First-principles data

1. SbAsSe3 (space group No. 14), light: 638, lifetime: 1, gap: HSE06, bands: semilocal: HSE06, with r2SCAN's spin-orbit correction calculated energy gap of the cell's light-absorbing material 1.67 eV
2. Fe3Mo2Si (space group No. 194): DFT (r2SCAN) bulk modulus B0 219 GPa
3. quadruple perovskite Mn4Cu3CaO12 (space group No. 204): DFT (r2SCAN) volume 9.3 Å³/atom; vs observed: volume = 9.49 Å³/atom (diffraction)
4. Al9Rh2 (space group No. 14): DFT (r2SCAN) formation energy from the elements -0.52 eV/atom
5. thiospinel Ti2CuS4: DFT (PBEsol) formation energy from the elements -1.23 eV/atom
6. SnHgCs2Se4(100) slab (space group No. 121): DFT (r2SCAN) surface energy 0.20 J/m2
7. CuK2As (space group No. 63): r2SCAN+rVV10 bulk modulus B0 25 GPa
8. Zr2NiGe (space group P21/m): the RPA on the bulk modulus (on r2SCAN's orbitals) B0 (RPA) 144.1 GPa
9. ordered Mg3.75Hg0.25In(115) slab (space group No. 123): DFT (r2SCAN) surface energy 0.57 J/m2
10. Cu3Er2RbSe5 (space group No. 63): r2SCAN+rVV10 (remark: 4f levels left out) calculated bandgap 1.36 eV
11. Al2BaTe2Se2 (space group No. 66): diffusion Monte Carlo on cohesion (with LDA's fixed nodes, against r2SCAN) cohesive energy correction ΔE_coh from diffusion quantum Monte Carlo 0.08 eV/atom
12. InGaSeS2 (space group Cmc21): r2SCAN+rVV10 total magnetic moment per atom 0.00 μ_B/atom
13. Rb2GeS3 (space group No. 12): derived from r2SCAN and from the RPA on formation and cohesion (on r2SCAN's orbitals) random-phase approximation energy of formation relative to the DFT value -0.022 eV/atom
14. VNiO4 (space group No. 12): DFT (r2SCAN) mass density 4.39 g/cm3, energy relative to the most stable decomposition products 60 meV per atom, atomization energy per atom 5.30 eV/atom
15. SnAl2O4 (space group No. 40): r2SCAN+rVV10 mass density 4.06 g/cm3, energy relative to the most stable decomposition products 108 meV per atom, atomization energy per atom 5.91 eV/atom
16. Cu6I5Br (space group No. 156): r2SCAN+rVV10 volume 25.4 Å³/atom
17. Cd3Te2Se (space group No. 156): G0W0 from r2SCAN (with r2SCAN's spin-orbit coupling added) calculated direct QP gap (G₀W₀+SOC) 1.08 eV, calculated difference between the direct and fundamental band gaps (G0W0+SOC) 0.00 eV
18. AlB (space group No. 160): derived from r2SCAN and from the RPA on formation and cohesion (on r2SCAN's orbitals) discrepancy in energy of formation between the random-phase approximation and the exchange-correlation functional 0.01 eV/atom
19. Bi2ZrCs2 (space group No. 72): DFT (r2SCAN) volume 50.1 Å³/atom
20. Heusler Co2NbAl (space group Fm-3m), (110) surface: r2SCAN+rVV10 surface energy 2.91 J/m2
21. AlMnB4 (space group No. 191): DFT (r2SCAN) bulk modulus B0 183 GPa
22. BiRbO2 (space group No. 15): DFT (r2SCAN) total magnetic moment per atom 0.00 μ_B/atom
23. spinel Ni2GeO4: PBEsol+DMFT at 600 K relative DMFT spectral weight of the magnetic ions at the poorer gap edge (taken as 0 for no gap or a gap set by a wide band) 0.00 %
24. D03-ordered AlFe3: OFR2 volume 11.5 Å³/atom
25. Fe2CuSn2 (space group Pmma): DFT (r2SCAN) formation energy from the elements 0.12 eV/atom
26. Li5ScCl8 (space group Cmmm): the RPA on the volume (on r2SCAN's orbitals) V_RPA 19.13 Å³/atom
27. GaLaSe2 (space group No. 6): r2SCAN+rVV10 bulk modulus B0 65 GPa
28. Cu5S4 (space group No. 121): DFT (r2SCAN) total magnetic moment per atom 0.00 μ_B/atom
29. IrCo8 (space group No. 139): DFT (r2SCAN) total magnetic moment per atom 1.78 μ_B/atom
30. AlGeO3 (space group No. 162): AFQMC on cohesion (with the RPA's size correction) E_coh (AFQMC) 5.69 eV/atom, ratio of the correlation contribution to the total cohesive energy 34.6 %
31. Cs2S2 (space group No. 71): AFQMC on cohesion (against r2SCAN) AFQMC correction to the cohesive energy 0.09 eV/atom
32. ZnNi3Ti2 (space group No. 164): DFT (r2SCAN) (remark: the magnetic order is undecided) largest site-resolved magnetic moment 0.17 μ_B, μ_0M_s 0.00 T, modulus of the electron spin polarization P(EF) 0.00 %, FM stabilisation energy against the most favourable competing order 0.0 meV per magnetic atom